DFT results

We ran MS2 on InKS2 (C2/c) and found that its theoretical bandgap energy is 2.56 eV.

We ran vdW-DF3-opt2 on alpha-sodium tetrathiophosphate and found that its theoretical bandgap energy is 2.08 eV. Experimentally, Na3PS4 (P-421c) has a band gap of 4.05 eV (powder, UV-vis diffuse reflectance).

When ThSi2-type barium digermanide is calculated with B3LYP, the mean atomic volume is 30.1 Å3/atom. As measured, it has a volume of 27.76 Å³/atom (diffraction).

When Sr(N3)2 (strontium diazide) (Fddd) is calculated with revPBE+D3, the low-frequency dielectric constant is 6.9. As measured, it has a static permittivity of 8.3.

We ran HSE06 on Heusler Ru2SnTi (Fm-3m) and found that its mean atomic volume is 15.1 Å3/atom.

We ran B3LYP on B6BrK3O10 (R3m) and found that its mean atomic volume is 13.5 Å3/atom. Measurements on B6BrK3O10 (R3m) find a volume of 13.08 Å³/atom (293 K, diffraction).

When Ba3Cr2O8 (R-3m) is calculated with PBE+U (remark: of the electrons alone, at long wavelengths), the optical refractive index is 2.17 and the birefringence Δn is 0.0624.

We ran optB86b-vdW on PbSe2Ta (P-6m2) and found that its cell parameter a is 3.452 Å and its lattice parameter c is 9.421 Å. Experiment gives it a = 3.447, c = 9.353 Å (295 K, powder X-ray diffraction).

When Mo2BC (Cmcm) is calculated with PBE0, the cell parameter a is 3.076 Å, the length of lattice vector b is 17.321 Å and the lattice parameter c is 3.042 Å.

When V2CAs (P63/mmc) is calculated with BLYP, the spin contribution to the V magnetic moment is 0.00 μB.

When D022 titanium trialuminide is calculated with rVV10, the ΔE_f is -0.40 eV per atom. Experiment gives TiAl3 (I4/mmm) a formation enthalpy of -142.3 kJ/mol (γ).

When AuGeY (P6_3mc) is calculated with PBE+D3, the mean atomic volume is 20.4 Å3/atom. When AuGeY (P63mc) is measured, the volume is 20.52 Å³/atom (diffraction).

When BaS2Sn (P2_1/c) is calculated with optB88-vdW, the mean atomic volume is 29.4 Å3/atom. Experiment gives it a volume of 28.57 Å³/atom (diffraction).

When NaCl-type lutetium(III) nitride is calculated with PBE, the cell parameter a is 4.772 Å. Measurements on it find a = 4.766 Å (rock-salt).

We ran vdW-DF2 on AgBiP2S6 (P-1) and found that its ΔE_f is -0.29 eV per atom.

When β-dipotassium sulfate is calculated with PBEsol, the incompressibility is 31 GPa.

We ran PBEsol on Pb2O3 (dilead trioxide) (P2_1/c) and found that its cell parameter a is 7.567 Å, its length of lattice vector b is 5.668 Å, its lattice parameter c is 7.812 Å and its unit-cell angle β is 112.87 degrees.

We ran r2SCAN+rVV10 on cubic silicon hexaboride and found that its mean atomic volume is 10.0 Å3/atom. In the lab, it shows a volume of 10.06 Å³/atom (diffraction).

When EuMnO3 (europium manganite) (Pnma) is calculated with LDA, the polycrystalline shear modulus G is 85.3 GPa, the polycrystalline elastic modulus E is 222 GPa, the Poisson's ratio of a randomly oriented polycrystal is 0.302, the elastic stiffness constant C11 is 272 GPa, the elastic stiffness constant C12 is 108 GPa and the elastic stiffness constant C13 is 145 GPa.

We ran B3LYP on YBCO-124 (Ba2YCu4O8) and found that its spin contribution to the Cu magnetic moment is 0.63 μB.

We ran vdW-DF-cx on L12 Fe3Pt and found that its cell parameter a is 3.689 Å. As measured, it has a = 3.75 Å (L1_2).

We ran PBE0 on CsCl-type CsAu (Pm-3m) and found that its cell parameter a is 4.373 Å. Experiment gives it a = 4.263 Å (CsCl type).

When Ga3Nb5 (I4/mcm) is calculated with optB86b-vdW, the ΔE_f is -0.34 eV per atom. As measured, it has a formation enthalpy of -212 kJ/mol, or -0.275 eV per atom (give or take 0.018, by direct synthesis calorimetry).

We ran DD-r2SCANH with spin-orbit coupling on sulvanite Cu3NbS4 (P-43m) (on the r2SCAN structure) and found that its theoretical bandgap energy is 2.87 eV.